Simulation summary

compound  symmetry  system  theory  bulk modulus K [GPa]  lab value
tetragonal SrMg2Si2 (strontium magnesium silicide)  I4/mmm  -  SevenNet-l3i5 (machine-learned potential)  49  -
tetragonal Ti-Co-Ni-Al compound TiCoNiAl3  I4/mmm  -  MACE-MPA-0 (machine-learned potential)  156  -
orthorhombic Hg1 S2 Te1 Zn2  Imm2  -  PET-MAD-S 1.6 (machine-learned potential)  59  -
cubic Cs2 F6 P1 Rb1  Fm-3m  -  PET-MAD-S 1.6 (machine-learned potential)  35  -
monoclinic TiReSn2S8 (titanium rhenium tin sulfide)  C2/m  -  PET-MAD-S 1.6 (machine-learned potential)  44  -
rhombohedral Li1 N1 S1 Th1  R-3m  -  DFT-PBEsol  92  -
tetragonal Mg-Nb-Cu compound Mg2NbCu3  P4/mmm  -  DFT-PBEsol  101  -
TaNi2B2  I4/mmm  -  SevenNet-l3i5 (machine-learned potential)  263  -
trigonal Ta2NbV3C3 (tantalum niobium vanadium carbide)  P3m1  -  PET-OMat-S (machine-learned potential)  215  -
Ca2PBr  R-3m  on the lattice of Ca2PI  DFT (LDA)  28  -
rhombohedral ordered HgS0.25Te0.75  R3m  -  PET-OMat-S (machine-learned potential)  35  -
tetragonal Y-Au-In compound Y3Au2In  P4/mmm  -  WC  87  -
monoclinic Sc2GaZr3N6 (scandium gallium zirconium nitride)  C2/m  -  DFT-PBEsol  233  -
orthorhombic Ti-Mn compound Ti3Mn  Immm  -  MACE-MPA-0 (machine-learned potential)  154  -
rhombohedral As1 P1 Pb1 Zn1  R3m  -  PET-OMAD-S (machine-learned potential)  53  -
double perovskite Cs2NaLuBr6  -  -  PET-MAD-S 1.6+D3(BJ) (machine-learned potential)  19  -
orthorhombic Ag1 As1 S4 Sn1  Imma  -  DFT-PBEsol  72  -
trigonal Ga2 Ge1 O6 Zn1  P-3m1  -  rVV10  83  -
monoclinic Ca2 O7 Sb2  C2/m  -  PET-OMat-S (machine-learned potential)  80  Ca2 O7 Sb2 (Imma): bulk modulus = 154.6 GPa (295 K, high-pressure X-ray diffraction to 9.23 GPa)
tetragonal W-Cu-Al compound WCuAl4  I4/mmm  -  PET-MAD-S 1.6 (machine-learned potential)  103  -
RbScO2  I-42d  -  MACE-MPA-0 (machine-learned potential)  50  -
tetragonal ordered In0.2Ga0.4Al0.4Sb  I-4m2  -  DFT-PBEsol  50  -
Nb2CoIr3  R-3m  -  SevenNet-0 (machine-learned potential)  263  -
Cs3ReO4  I-42m  -  DFT-PBEsol  29  -
orthorhombic Ta-Mo-Au-Pt compound TaMoAuPt  Pmmm  -  DFT-PBEsol  257  -
Rh3IrAl4  P4/mmm  -  DFT-PBEsol  221  -
Cu2SnSiP4  I-4  -  MACE-MPA-0 (machine-learned potential)  70  -
Sc3CoAl3Ge2  P-62m  -  DFT-PBEsol  109  -
cubic NbRu3B (niobium ruthenium boride)  Pm-3m  -  DFT-PBEsol  288  -
orthorhombic ordered Mg0.25Hg0.5Zn0.25Te  Pmm2  -  DFT-PBEsol  42  -
cubic Mn-Fe-Pt-Al compound MnFePtAl  F-43m  -  MACE-MPA-0 (machine-learned potential)  182  -
tetragonal CsLiSe (cesium lithium selenide)  P4/nmm  -  DFT (LDA)  25  -